Calculated properties

SbB3N4 (space group Cm) by PET-OMat-S (machine-learned potential) → minimum optical phonon frequency ω_min at the Γ point (imaginary modes negative) 154.2 1/cm
Hg3SnPb2As3Sb3 (space group Cm) by DFT (r2SCAN) → mean Hg-site bond distance (CN = 4) 2.741 angstrom
MnNi5In4 (space group P4/mmm) by DFT (PBEsol) → magnetic moment 0.4 μB per atom
Ru2Si (space group P-62m) by TM → DOS within ~0.2 eV of E_F 1.273 states/eV per atom
CoAu7Si2 (space group I4/mmm), on the lattice of CoPt7Si2 by PBEsol+SOC → maximum local spin moment 1.632 μB, magnitude of the largest atomic orbital magnetic moment 0.083 μB
CuRh2Te4 (space group Fd-3m) by DFT (PBEsol) → enthalpy of formation -0.3 eV/atom
TiZrO4 (space group C2/m) by v2-sregTM → computed minimum direct energy gap 3.522 eV [experiment: TiZrO4 (alloy, Pbcn): band gap 3.65 eV (diffuse reflectance at room temperature)]
MnVB6 (space group Cm) by DFT (PBEsol) → computed electronic band gap 0.0 eV
LiCd2GaTe4 (space group I-4) by DFT (PBEsol) → single-crystal elastic constant C13 28.47 GPa, single-crystal elastic constant C33 46.57 GPa, single-crystal elastic constant C44 16.73 GPa, ν_H 0.328, longitudinal sound velocity v_l (polycrystalline) 3.150 km/s, transverse acoustic velocity v_T in polycrystalline form 1.593 km/s
Co6GaAl5 (space group Cmmm), -0.5% biaxial strain in the (001) plane by SevenNet-0 (machine-learned potential) → volume 12 Å³/atom
LiYBr4 (space group P2/m), -1% uniaxial strain along [010] by r2SCAN+D3(BJ) → ΔE vs. the undeformed cell 0.414 meV atom⁻¹, applied uniaxial stress (σ > 0 for tension) -0.450 GPa
CS2 (space group Cmce) by rVV10 → computed minimum direct energy gap 2.629 eV
La3TaS7 (space group Cmcm) by SevenNet-l3i5 (machine-learned potential) → modulus of rigidity (Hill average) 21.04 GPa, Hill-averaged Young's modulus 55.12 GPa, ν_H 0.310, longitudinal sound velocity v_l (polycrystalline) 3.923 km/s, transverse acoustic velocity v_T in polycrystalline form 2.059 km/s, θ_D^el 234.4 K
TiTaNbCo (space group F-43m), on the lattice of TiTaMoCo by r2SCAN+SOC → magnetic moment 0.1 μB per atom
LiNbIrAl (space group F-43m) by DFT (PBEsol) → volume 14 Å³/atom
C8H4Cl2N2 (space group C2/c), at 2 GPa by r2SCAN+D3(BJ) → volume 11 Å³/atom [experiment: C8H4Cl2N2 (C2/c) at ambient pressure: volume 12.25 Å³/atom (120 K, diffraction)]